Computed values

As measured, unstrained SbO2 (C2/c) has a volume of 12.66 Å³/atom (diffraction). According to PET-OMAD-S+D3(BJ) (machine-learned potential), beta-SbO2 (C2/c) (+3% uniaxial strain along [100]) has a cell volume per atom of 12.6 Å³/atom.
At the MACE-MPA-0 (machine-learned potential) level, Li3Au (Fm-3m) shows a lowest zone-centre optic mode frequency (negative when imaginary) of 156.6 cm^-1.
According to HSE06@PBE, ordered Ga₀.₅Al₀.₅N (Pmn2₁) (+2.4% uniaxial strain along [100], other dimensions held) has a calculated minimum direct energy gap of 3.894 eV.
At the DFT (r2SCAN) level, ordered NiGe₀.₃₇₅Si₀.₆₂₅ (Cm) (remark: doubtful: it includes the strain energy of another functional's geometry) shows a ΔHf of -0.38 eV/atom.
At the DFT (PBEsol) level, NiPd3 (Pm-3m) shows a lowest zone-centre optic mode frequency (negative when imaginary) of 153.5 cm^-1.
According to PBE+D3(BJ), Sn₃S₅Se (Cm) (+2.25% shear strain between [100] and [010]) (remark: doubtful) has a harmonic mean of the directional hole effective masses of 0.810 m_e.
At the DFT (PBE) level, a nanosheet of ordered SnS₀.₅Se₀.₅ (+3.2% uniaxial strain in its plane, at right angles to a shortest lattice vector) shows a valence band maximum below the vacuum level of 4.46 eV.
At the PBE+D3(BJ) level, In4GaBi5 (R3m) (+1.5% biaxial strain in the (0001) plane) shows a cell volume per atom of 38.4 Å³/atom.